r²SCAN predicts that ordered In0.5Al0.5P0.75Sb0.25 (space group R3m) (-3% biaxial strain in the (11-20) plane) has a lattice parameter a of 4.048 angstrom, a lattice constant c of 39.72 angstrom, a ρ_calc of 4.295 g cm⁻³, a mean nearest-neighbour (NN) spacing of 2.434 angstrom, a shortest P–neighbor distance in the first coordination shell of 2.320 angstrom and a longest P–neighbour distance in the first coordination sphere of 2.527 angstrom.

SCAN+rVV10 gives C4H6O (space group C2/c) a volume of 7.9 A^3/atom. Experiment gives C4H6O (C2/c) a volume of 9.19 Å³/atom (200 K, diffraction).

r²SCAN gives ordered PbHg0.5Zn0.5Se2 (space group Pm) a formation energy from the elements of -0.50 eV per atom.

r²SCAN gives Au4Ag2Cd3 (space group C2/m) (-2.4% biaxial strain in the (010) plane) a longest Cd–neighbour distance in the first coordination sphere of 3.154 angstrom and an ε⊥ (normal to the (010) plane) of 4.416 %.

GGA-PBEsol predicts that Ti3NbCu2 (space group P4/mmm) has a volume of 14.9 A^3/atom.

SOGGA11 gives D019 Ti3In a volume of 19.1 A^3/atom.

r²SCAN gives CoSn (space group P21/c) a volume of 15.3 A^3/atom.

HSE predicts that Ag2ZrSe3 (space group Cmc21) has a theoretical minimum direct band gap of 1.325 eV.

MACE-MPA-0 (machine-learned potential) predicts that FeNiCu2 (space group I-4m2) has a volume of 11.7 A^3/atom.

r²SCAN gives C7Si (space group P-4m2) a theoretical minimum direct band gap of 2.670 eV.

HSE gives LiYTi2O6 (space group R3) (on the lattice of LiScTi2O6) (remark: doubtful) a hole effective mass mh* harmonically averaged over directions of 3.035 m_e.

MACE-MPA-0 (machine-learned potential) gives YWN3 (space group C2/m) (remark: doubtful: it relaxed to a cell whose proportions differ from the given one's by over 8%) a modulus of rigidity (Hill average) of 45.54 GPa, a Hill-averaged Young's modulus of 121.9 GPa, a Poisson's ratio (Hill) of 0.338, a longitudinal wave velocity of the polycrystalline aggregate of 5.154 km s⁻¹, a transverse elastic wave velocity in the polycrystal of 2.549 km s⁻¹ and a θD from elastic constants of 346.1 K.

GGA-PBEsol predicts that WInO4 (space group Cmmm) has a volume of 12.1 A^3/atom.

r²SCAN predicts that Pd6BiAs (space group R-3m) (+1.5% uniaxial strain along [0001], other dimensions held) has a mean nearest-neighbour (NN) spacing of 2.644 angstrom, a shortest As–neighbor distance in the first coordination shell of 2.495 angstrom and a longest As–neighbour distance in the first coordination sphere of 2.719 angstrom.

PBE0 gives indium orthovanadate-V (+2% biaxial strain in the (100) plane, other dimensions held) a theoretical VBM–CBM gap of 3.63 eV.

AM05 gives NbAuIn (space group P63/mmc) a formation energy from the elements of -0.03 eV per atom.

MACE-MPA-0 (machine-learned potential) predicts that ZrCo5Al2 (space group R-3m) (remark: without LO-TO splitting) has a highest optical phonon frequency at Γ of 316 1/cm.

GGA-PBEsol predicts that B4P2AsSb (space group P3m1) has a formation energy from the elements of -0.02 eV per atom.

SCAN+rVV10 predicts that ZrHg2Sb (space group I-4m2) has a volume of 21.8 A^3/atom.

rSCAN gives Mo4NiGaC2 (space group P-6m2) a formation energy from the elements of -0.04 eV per atom.

SevenNet-l3i5 (machine-learned potential) predicts that La4CoBi2 (space group I4/mmm) has a formation energy from the elements of -0.69 eV per atom.

SevenNet-l3i5 (machine-learned potential) gives scheelite lutetium orthoniobate (+2.4% biaxial strain in the (001) plane) a ΔE vs. the undeformed cell of 13.31 meV atom⁻¹ and an average of the two in-plane principal stresses (tension taken as positive) of 6.882 GPa.

HSE12s predicts that CaTiN2 (space group I41/amd) (remark: doubtful) has a theoretical VBM–CBM gap of 0.52 eV.

WC predicts that Ni2GaS3 (space group Cm) (Cm order) has a density of states within about 0.4 eV of the Fermi energy of 0.517 states/eV per atom.

r²SCAN+rVV10 predicts that Mn6Fe3Co2Ni (space group Cm) (+0.5% biaxial strain in the (001) plane) has a density of states within about 0.4 eV of the Fermi energy of 1.278 states/eV per atom.

HSE gives WGe2 (space group P6222) (remark: doubtful: it includes the strain energy of another functional's geometry) a formation energy from the elements of 0.16 eV per atom.

PBEsol+SOC gives Mn2CoGe (space group P4/mmm) (-1.5% biaxial strain in the (001) plane) a total magnetic moment per atom of 1.24 μ_B/atom. When unstrained Mn2CoGe (F-43m) is measured, the saturation moment per atom is 0.7475 μB (polycrystal, 5 K, SQUID).

MGGAC predicts that Mg2Pb2SnSe5 (space group I4/mmm) (at 4 GPa) has a theoretical VBM–CBM gap of 0.36 eV.

r²SCAN predicts that BaAg2As2 (space group I4/mmm) has a lattice parameter a of 4.572 angstrom, a lattice constant c of 11.26 angstrom, a ρ_calc of 7.099 g cm⁻³, a mean nearest-neighbour (NN) spacing of 2.835 angstrom, a shortest Ag–neighbor distance in the first coordination shell of 2.740 angstrom and a longest Ag–neighbour distance in the first coordination sphere of 2.740 angstrom. As measured, it has a = 4.603, c = 10.867 Å (single crystal, 295 K, single-crystal and powder X-ray diffraction).

HSE predicts that Ti6Ga2O (space group Fm-3m) has a theoretical VBM–CBM gap of 0.40 eV.

r²SCAN predicts that Hf4N (space group Cmce) (at 5 GPa) has a volume of 17.8 A^3/atom.

GGA-PBEsol gives TiPd3 (space group Pmmn) (+1.5% biaxial strain in the (001) plane) a ΔE vs. the undeformed cell of 5.973 meV atom⁻¹ and an average of the two in-plane principal stresses (tension taken as positive) of 4.528 GPa.